DFT results

magnesium silver tin sulfide (MgAg$_2$SnS$_4$) (space group P-42m, No. 111) by DFT (PBEsol) (remark: without LO-TO splitting) -> highest Γ-point phonon frequency 337 cm⁻¹
AlPS$_2$TeSe (space group P1, No. 1), (2,2) superlattice by PET-OMAD-S (machine-learned potential) -> volume per atom 25.5 A^3/atom
Cr4N (space group Cmmm) by PBEsol+DMFT -> largest paramagnetic-state d-shell local moment at long times 0.537 μ_B, max. instantaneous d moment 2.127 μ_B, m*/m$_{band}$ 1.525
Sn3Si4C3 (space group Cm) by r2SCAN+D3(BJ)-ATM -> density of electronic states g(E) within roughly 0.4 eV on either side of the Fermi level 0.163 states/eV per atom
HfAuAl intermetallic (space group P-6m2, No. 187) by hybrid DFT (HSE06) -> calculated energy band gap 0.00 eV
ScNbAl$_4$ intermetallic (space group F-43m, No. 216) by MACE-MPA-0 (machine-learned potential) -> volume per atom 16.9 A^3/atom
vanadium tungsten antimonide (VWSb$_4$) (space group Cm, No. 8) by PBEsol+DMFT -> calculated energy band gap 0.00 eV
La$_2$Ag$_4$ZnIn$_3$ intermetallic (space group Amm2, No. 38) by PET-OMAD-S (machine-learned potential) (remark: doubtful: the cell and its end members may not have kept one structure) -> mixing energy relative to LaAg$_2$Zn$_2$ and LaAg$_2$In$_2$ in the I4/mmm structure -8.013 meV/atom
Ru$_3$PtAl$_4$ intermetallic (space group Pmmm, No. 47) by hybrid DFT (HSE06) -> formation energy per atom -1.03 eV atom⁻¹
Ca3As2P (space group P-62m) by hybrid DFT (HSE06) -> formation energy per atom -1.21 eV atom⁻¹
magnesium zirconium oxide (MgZr$_2$O$_5$) (space group Cmcm, No. 63) by DFT (PBEsol) (remark: doubtful) -> hole eff. mass (directional harmonic avg.) 1.150 m_e
Zn3Sb6SeS2 (space group Cm) by vdW-DF3-opt2 (remark: doubtful: it includes the strain energy of another functional's geometry) -> formation energy per atom -0.25 eV atom⁻¹
cesium tin antimonide (CsSnSb) (space group R3m, No. 160), with the lattice vectors of RbSnSb by DFT (r2SCAN) -> calculated energy band gap 0.53 eV
WZn$_2$Ag intermetallic (space group P4/mmm, No. 123) by PET-MAD-S 1.6 (machine-learned potential) (remark: without LO-TO splitting) -> highest Γ-point phonon frequency 199 cm⁻¹
magnesium cadmium oxide (Mg$_6$CdO$_7$) (space group R-3m, No. 166) by PET-MAD-S 1.6 (machine-learned potential) -> polycrystalline shear modulus in the Voigt-Reuss-Hill approximation 110.8 GPa, isotropic Young's modulus in the Voigt–Reuss–Hill (VRH) scheme 270.0 GPa, second-order elastic constant C$_{11}$ 314.6 GPa, second-order elastic constant C$_{12}$ 82.08 GPa, second-order elastic constant C$_{13}$ 73.86 GPa, second-order elastic constant C$_{33}$ 348.2 GPa
MnGeF6 (space group P-1) by DFT (PBEsol) -> polycrystalline shear modulus in the Voigt-Reuss-Hill approximation 23.33 GPa, isotropic Young's modulus in the Voigt–Reuss–Hill (VRH) scheme 49.52 GPa, max. Γ phonon freq. (computed cell) 588.7 cm⁻¹, maximum site-projected spin moment 4.344 μ_B, Poisson's ratio (Hill) 0.061, longitudinal wave velocity of the polycrystalline aggregate 3.635 km/s
CoPdNi$_4$ intermetallic (space group Cmmm, No. 65), +2.25% (001) biaxial strain, out-of-plane dimension fixed by DFT (r2SCAN) -> mean distance to the closest neighbouring atom 2.506 Å, minimum distance from Co to its nearest neighbors 2.564 Å, longest Co–X distance (X = first-shell neighbor) 2.616 Å
V$_8$Au intermetallic (space group I4/mmm, No. 139) by DFT-LDA -> density of electronic states g(E) within roughly 0.2 eV on either side of the Fermi level 1.029 states/eV per atom
cristobalite-type boron arsenate (space group I-4, No. 82) by DFT (r2SCAN) -> volume per atom 11.5 A^3/atom [lab value: volume 11.26 Å³/atom (diffraction)]
Ti2W3N5 (space group P-6m2) by optB88-vdW -> density of electronic states g(E) within roughly 0.2 eV on either side of the Fermi level 0.305 states/eV per atom
Zr2AlB6 (space group R-3m) by BEEF-vdW -> density of electronic states g(E) within roughly 0.4 eV on either side of the Fermi level 0.166 states/eV per atom, polycrystalline shear modulus in the Voigt-Reuss-Hill approximation 185.5 GPa, isotropic Young's modulus in the Voigt–Reuss–Hill (VRH) scheme 434.7 GPa, max. Γ phonon freq. (computed cell) 868.8 cm⁻¹, mixing energy relative to ZrB$_2$ and AlB$_2$ in the P6/mmm structure 58.81 meV/atom, Poisson's ratio (Hill) 0.172
cadmium mercury sulfide (Cd$_3$Hg$_2$S$_5$) (space group R3m, No. 160), -2% [0001] uniaxial strain by CAM-B3LYP -> volume per atom 25.6 A^3/atom
indium gallium oxide (In$_3$GaO$_6$) (space group R3, No. 146) by DFT (PBEsol) -> minimum optical phonon frequency ω$_{min}$ at the Γ point (imaginary modes negative) 125.8 cm⁻¹
yttrium aluminum indium oxide (Y$_2$AlInO$_6$) (space group Cm, No. 8), (100) in-plane biaxial strain of -2% by PET-MAD-S 1.6 (machine-learned potential) -> minimum optical phonon frequency ω$_{min}$ at the Γ point (imaginary modes negative) 89.05 cm⁻¹
Ge$_3$N$_4$ (germanium nitride) (space group P31c, No. 159), +1.2% [11-20] uniaxial strain by DFT (r2SCAN) -> low-frequency dielectric constant 9.2 [lab value: Ge3N4 (phase not stated): static permittivity 6.5 (film)]
Ti$_4$TaNbMo$_6$ intermetallic (space group Cm, No. 8) by hybrid DFT (HSE06) -> density of electronic states g(E) within roughly 0.4 eV on either side of the Fermi level 0.643 states/eV per atom, mixing energy relative to Ti$_2$NbMo$_3$ and Ti$_2$TaMo$_3$ in the Amm2 structure 0.227 meV/atom
lanthanum zirconium cobalt silicide (LaZrCo$_2$Si$_2$) (space group P-3m1, No. 164) by DFT (r2SCAN) -> lattice parameter a 4.149 Å, c 7.121 Å, mass density 6.324 g/cm^3, mean distance to the closest neighbouring atom 2.588 Å, minimum distance from Zr to its nearest neighbors 2.610 Å, longest Zr–X distance (X = first-shell neighbor) 2.818 Å
Zn$_2$SSe (space group P3m1, No. 156) by DFT (r2SCAN) -> volume per atom 21.1 A^3/atom
Mg$_4$SnGeO$_8$ (space group F-43m, No. 216) by SCAN0 (remark: doubtful: it includes the strain energy of another functional's geometry) -> mixing energy relative to Mg$_2$GeO$_4$ and Mg$_2$SnO$_4$ in the Fd-3m structure 12.95 meV/atom
Ca4TeSI2 (space group P2/m) by LDA (VWN) -> density of electronic states g(E) within roughly 0.4 eV on either side of the Fermi level 0.512 states/eV per atom
NiCuSb2 (space group P-3m1), -1% biaxial strain in the (11-20) plane by CHGNet 0.3.0 (machine-learned potential) -> minimum optical phonon frequency ω$_{min}$ at the Γ point (imaginary modes negative) 37.29 cm⁻¹
SnV2O6 (space group C2/c) by DFT (r2SCAN) -> ⟨d$_{NN}$⟩ (V site, 6-fold coordination) 1.920 Å